DFT results

Pt₃In₈ intermetallic (#65)
functional: DFT-PBE
volume per atom: 24 A^3/atom

YCu₂HgP₂ (yttrium copper mercury phosphide) (#164)
functional: DFT-r2SCAN
formation energy per atom: -0.5 eV atom⁻¹

SrPo(BO₃)₂ (#148)
functional: r2SCAN+rVV10
calculated electronic band gap: 4.1 eV

SnSe doped to 10^17 cm⁻³ with silver and grown at 300 °C with the anion chemical potential a fraction 1 of the way from the anion-poor to the anion-rich limit
functional: VASP (PBEsol)
log10 of the p-type carrier density in 1/cm³: 19.51
acceptor ionization energy E_A: 0.00487 eV
chemical potential excess over saturation: -0.251 eV

AcBeSi (actinium beryllium silicide) (#109)
functional: DFT-PBEsol
formation energy per atom: -0.4 eV atom⁻¹

YNi₂Si₂ (yttrium nickel silicide) (#139)
functional: DFT-r2SCAN
volume per atom: 15 A^3/atom
experimental value: volume 14.97 Å³/atom (diffraction)

ZnSb₂O₆ (zinc antimonate) (#162)
functional: DFT-r2SCAN
crystal density: 6.43 g/cm3
formation energy with respect to competing phases: 79 meV per atom
energy of cohesion: 4.15 eV atom⁻¹
experimental value: ZnSb2O6 (ordoñezite, P42/mnm): density 6.73 g/cm³ (calculated from X-ray cell)

Si: the Si(001) surface with 1 Br, 1 Cl, 1 Si and 1 H added, structure e2a55b
functional: our DFT code (PBEsol)
relative energy (starting structure = 0): -0.32 eV

NbAsSeS (R-3m)
functional: DFT-r2SCAN
volume per atom: 23 A^3/atom

ZrIrB4 (Cmmm)
functional: DFT-r2SCAN
crystal density: 9.34 g/cm3
formation energy with respect to competing phases: 66 meV per atom
energy of cohesion: 6.82 eV atom⁻¹
DOS at the Fermi level: 0.34 per eV per atom

CeSiO4 (I41/amd)
functional: DFT-r2SCAN
net magnetic moment μ: 0.0 μB/atom

La₂Ru intermetallic (#58), (1 0 1) facet
functional: DFT-PBE
work function φ: 2.6 eV

4H polytype of SiC containing 10^18.85 B dopant atoms/cm³ after growth at 2000 °C with anion share 1
functional: VASP (PBEsol)
log10 of the p-type carrier density in 1/cm³: 18.10
common logarithm of the compensating charge per cubic centimetre: 14.75
chemical potential excess over saturation: -0.646 eV

Na₂BeF₄ (disodium tetrafluoroberyllate) (#70)
functional: DFT-r2SCAN
formation energy with respect to competing phases: 6 meV per atom

1 µm of AlAs, doped to 1e15 cm⁻³
functional: DFT-PBEsol
ΔE_f relative to the binaries: 0.0 meV per atom

TiC/HfO₂ (2.8 nm)/SiO₂ (0.6 nm) stack with 3 Ta in the cap plane, 3 vacancies in the oxygen plane and 4 vacancies in the contact plane
functional: DFT-PBE
ideal work of adhesion: 9.80 J/m^2